First-principles data

Within B1WC, Y2ScTiO6 (space group R-3) is found to have a calculated energy gap of 1.9 eV.
Within HSE, cubic USn₃ (space group Pm3̄m) (remark: not the ground state) is found to have a calculated energy gap of 0.0 eV. Measurements on it find a band gap of 0 eV (a metal, no gap).
Within HSE, hexagonal BaRh₃Zn₂ (space group P6/mmm) (-1.2% biaxial strain in the (0001) plane) is found to have a calculated energy gap of 0.0 eV.
Sn4HgSe5 (space group I4/mmm) was studied in HSE, where its calculated energy gap equals 0.0 eV.
Within PBEsol+SOC, LiAuH2S2 (space group Pm) is found to have a calculated energy gap of 0.6 eV.
Within HSEsol, LaTaN2O (space group Fmmm) (started as Fmmm) is found to have a calculated energy gap of 1.6 eV. As measured, LaTaN2O (perovskite) has an optical gap of 2.0 eV (powder, from absorption onset wavelength, diffuse reflectance).
orthorhombic AZTS (Ag₂ZnSnS₄) (space group Ama2) was studied in GW (G0W0 from HSE06), where its calculated energy gap equals 1.2 eV.
trigonal AgAuNiSn (space group P3m1) (at 5 GPa) was studied in HSE, where its calculated energy gap equals 0.0 eV.